{"compound": "MgTiF6", "space_group": "C2/m, monoclinic", "method": "r2SCAN+D3(BJ)-ATM", "theoretical E_g^dir [eV]": 5.236}
{"compound": "MoWO4", "space_group": "P4/mmm, tetragonal", "method": "DFT-PBEsol", "frequency of the highest optical mode at Γ in the computed cell [cm⁻¹]": 665.6, "maximum site-projected spin moment [μB]": 1.435}
{"compound": "ZrSe", "space_group": "Cmcm", "method": "rev-vdW-DF2", "heat of formation [eV/atom]": -1.37}
{"compound": "YNiSb", "space_group": "P6_3/mmc, hexagonal", "method": "DFT-PBEsol", "heat of formation [eV/atom]": -0.86}
{"compound": "TiNb2Sn", "space_group": "P4_2/mmc, tetragonal", "method": "HSEsol", "DOS near E_F (about ±0.2 eV) [states/eV per atom]": 0.796}
{"compound": "BaTa2P2", "space_group": "I4/mmm", "method": "AM05", "DOS near E_F (about ±0.2 eV) [states/eV per atom]": 0.407}
{"compound": "Pb7Si", "space_group": "R3m, rhombohedral", "method": "DFT-r2SCAN", "V/N [Å^3/atom]": 38.9}
{"compound": "TiSiO4", "space_group": "F-43m, cubic", "method": "MACE-MPA-0 (machine-learned potential)", "B_0 [GPa]": 105}
{"compound": "ZrSi2", "space_group": "P6_422, hexagonal", "method": "HISS+SOC", "theoretical band-gap energy [eV]": 0.00, "lab value": "ZrSi2 (phase not stated): band gap = 0 eV (metallic, no gap)"}
{"compound": "CoNiAgIr", "space_group": "Pmm2, orthorhombic", "method": "DFT-PBEsol", "magnetization M [μB/atom]": 0.65}
{"compound": "LuBiO4", "space_group": "C2/c, monoclinic", "method": "DFT-HSE06", "theoretical E_g^dir [eV]": 2.109}
{"compound": "BaCa2Bi2", "space_group": "P-3m1, trigonal", "method": "DFT-PBEsol", "heat of formation [eV/atom]": -0.94}
{"compound": "Al5PAs2Sb2", "space_group": "Imm2, orthorhombic", "method": "PET-OMat-S (machine-learned potential)", "remark": "without LO-TO splitting", "maximum zone-center phonon frequency (no LO-TO splitting) [cm⁻¹]": 395}
{"compound": "P", "space_group": "Amm2, orthorhombic", "method": "HSE06+D3(BJ)", "theoretical E_g^dir [eV]": 1.819, "lab value": "P (orthorhombic black phosphorus (A17), Cmce): band gap = 0.35 eV"}
{"compound": "Mg3ZnO4", "space_group": "P-6m2", "system": "+3% uniaxial strain along [11-20]", "method": "DFT-PBEsol", "energy difference ΔE with respect to the unstrained lattice [meV atom⁻¹]": 2.680, "longitudinal stress in uniaxial tension (+) or compression (−) [GPa]": 2.595}
{"compound": "1T-VTe2", "space_group": "P-3m1, trigonal", "system": "-4.5% (0001) biaxial strain, out-of-plane dimension fixed", "method": "DFT (LDA)", "remark": "doubtful", "lowest zone-center optical phonon frequency (negative if imaginary) [cm⁻¹]": 117.7}